r2SCAN run on anti-CdI2-type Ta2C, (01-11)-oriented surface finished: Ead of H using r²SCAN = -1.467 eV
r2SCAN run on MgCrO4 (magnesium chromium oxide) (C2/m) finished: mean atomic volume = 12.3 Å³/atom [measured: volume 12.47 Å³/atom (diffraction)]
r2SCAN run on Cu2Cd3P10 (copper cadmium phosphide) (R3m) finished: mean atomic volume = 19.3 Å³/atom
HSE06 run on inverse trirutile Mn2TeO6 (P4_2/mnm) finished: calculated lowest direct bandgap = 2.29 eV
r2SCAN run on MgAl2SiN4 (Pmn2_1), (010)-oriented surface finished: surface formation energy = 2.14 J/m^2
r²SCANh run on Sr16Ge16O47S (I4/mmm) finished: calculated band-gap energy = 1.18 eV
r²SCAN+rVV10 run on AgInTeS (I2_12_12_1) finished: enthalpy of formation = -0.41 eV per atom
r2SCAN run on Mg4AuTi5O16 (magnesium gold titanium oxide) (P1) finished: maximum local moment m_max = 0.31 Bohr magnetons, spontaneous magnetization = 0.00 T, ferromagnetic stabilization energy relative to the lowest competing magnetic order = -14 meV per magnetic atom